Calculated properties

When stibnite Sb2S3 [Pnma] is calculated with AM05, the lattice constant a is 11.716 Å, the lattice constant b is 3.826 Å and the lattice constant c is 11.028 Å. In the lab, it shows a = 11.282, b = 3.83, c = 11.225 Å (diffraction, on the paper's own axes). We ran RPBE on YbB$_{6}$ [Pm$\bar{3}$m] and found that its lattice constant a is 4.156 Å. Measurements on it find a = 4.147 Å (cubic, CsCl type). We ran HSE06 on CsTbCdSe$_{3}$ [Cmcm] and found that its lattice constant a is 4.298 Å, its lattice constant b is 16.210 Å and its lattice constant c is 11.194 Å. Experiment gives CsTbCdSe3 (Cmcm) a = 4.261, b = 15.832, c = 11.11 Å (153 K, diffraction, on the paper's own axes). When YAu$_{3}$ [Pmmn] is calculated with r²SCAN, the lattice constant a is 5.017 Å, the lattice constant b is 6.195 Å and the lattice constant c is 5.105 Å. We ran vdW-DF-cx on half-Heusler ErPdBi and found that its lattice constant a is 6.597 Å. Measurements on ErPdBi (F-43m) find a = 6.595 Å (300 K, powder X-ray diffraction). When K$_{3}$Ta$_{2}$AsSe$_{11}$ [Cc] is calculated with LDA, the lattice constant a is 14.576 Å, the lattice constant b is 12.559 Å, the lattice constant c is 9.627 Å and the cell angle β is 100.10 degrees. We ran rev-vdW-DF2 on LuFeO$_{3}$ orthoferrite and found that its lattice constant a is 5.592 Å, its lattice constant b is 7.539 Å and its lattice constant c is 5.176 Å. Experiment gives it a = 5.215, b = 5.554, c = 7.564 Å (orthorhombic perovskite, Pbnm setting, powder XRD, on the paper's own axes). When Li$_{3}$N [P6/mmm] is calculated with rVV10, the lattice constant a is 3.631 Å and the lattice constant c is 3.859 Å. In experiments on it, a = 3.648, c = 3.875 Å (293 K, powder X-ray diffraction). When body-centered orthorhombic BeH$_{2}$ is calculated with vdW-DF-cx, the lattice constant a is 4.055 Å, the lattice constant b is 8.902 Å and the lattice constant c is 7.630 Å. When BeH2 (Ibam) is measured, a = 4.16, b = 9.082, c = 7.707 Å (diffraction, on the paper's own axes). When hexagonal LaBr3 [P63/m] is calculated with PBEsol, the lattice constant a is 7.923 Å and the lattice constant c is 4.449 Å. In experiments on it, a = 7.97, c = 4.51 Å (Y(OH)3 type). We ran PBEsol on Gd$_{4}$GaSbS$_{9}$ [Aea2] and found that its lattice constant a is 13.435 Å, its lattice constant b is 13.705 Å and its lattice constant c is 14.010 Å. Experimentally, it has a = 13.573, b = 13.896, c = 14.098 Å (293 K, diffraction, on the paper's own axes). When SmPO$_{4}$ [P2$_{1}$/c] is calculated with RPBE, the lattice constant a is 6.445 Å, the lattice constant b is 7.044 Å, the lattice constant c is 8.212 Å and the cell angle β is 125.21 degrees. Experimentally, it has b = 6.888 Å (diffraction, on the paper's own axes). When c-Hf$_{3}$N$_{4}$ is calculated with LAK, the lattice constant a is 6.754 Å. Experimentally, it has a = 6.701 Å (Th3P4 type). When Nb$_{5}$Ga$_{3}$ [I4/mcm] is calculated with PBEsol, the lattice constant a is 10.246 Å. In the lab, Nb5Ga3 (I4/mcm) shows a = 10.32, c = 5.06 Å (W5Si3 type). We ran revPBE+D3 on yellow InCl and found that its lattice constant a is 12.264 Å. In the lab, InCl (P213) shows a = 12.37 Å (cubic). When HgSO$_{4}$ [Pmn2$_{1}$] is calculated with r²SCAN, the lattice constant a is 6.622 Å and the lattice constant c is 4.848 Å. Experiment gives it a = 6.581, b = 4.785, c = 4.821 Å (diffraction, on the paper's own axes). We ran r2SCAN+D4 on VCl$_{3}$ [R$\bar{3}$] and found that its lattice constant a is 6.091 Å and its lattice constant c is 17.528 Å. Experiment gives it a = 6.012 Å (BiI3 type). When KVO$_{3}$ [Pbcm] is calculated with r2SCAN+D3, the lattice constant a is 5.129 Å, the lattice constant b is 10.587 Å and the lattice constant c is 5.622 Å. Measurements on KVO3 (Pbcm) find a = 5.176, b = 10.794, c = 5.68 Å (diffraction, on the paper's own axes). When reedmergnerite (NaSi$_{3}$BO$_{8}$) is calculated with vdW-DF-cx, the lattice constant a is 6.850 Å, the lattice constant b is 7.216 Å, the lattice constant c is 7.483 Å, the cell angle α is 115.39 degrees, the cell angle β is 100.80 degrees and the cell angle γ is 106.74 degrees. In experiments on NaSi3BO8 (P-1), a = 7.839, b = 12.373, c = 6.807 Å (triclinic feldspar, B ordered in T1o, single crystal, 300 K, C-1 setting, single-crystal X-ray diffraction, on the paper's own axes). We ran HSE06+D3 on L21 Ni$_{2}$ZrAl and found that its lattice constant a is 5.994 Å. In experiments on Ni2ZrAl (Fm-3m), a = 6.12 Å. When monoclinic Ga$_{2}$Se$_{3}$ is calculated with AM05, the lattice constant a is 6.720 Å, the lattice constant b is 11.804 Å, the lattice constant c is 6.678 Å and the cell angle β is 108.60 degrees. Experiment gives it a = 6.66 Å (diffraction structure determination, on the paper's own axes). We ran PBE0 on CsBiGeS$_{4}$ [P2$_{1}$/c] and found that its lattice constant a is 6.697 Å, its lattice constant b is 7.067 Å, its lattice constant c is 19.449 Å and its cell angle β is 111.93 degrees. We ran revPBE+D3 on orthorhombic K$_{3}$SbS$_{4}$ and found that its lattice constant a is 10.557 Å, its lattice constant b is 11.091 Å and its lattice constant c is 7.612 Å. As measured, it has a = 10.712, b = 11.289, c = 7.705 Å (diffraction, on the paper's own axes). When cotunnite (PbCl$_{2}$) [Pnma] is calculated with AM05, the lattice constant a is 7.685 Å, the lattice constant b is 4.516 Å and the lattice constant c is 9.323 Å. Experimentally, it has a = 7.605 Å (compiled crystal data, on the paper's own axes).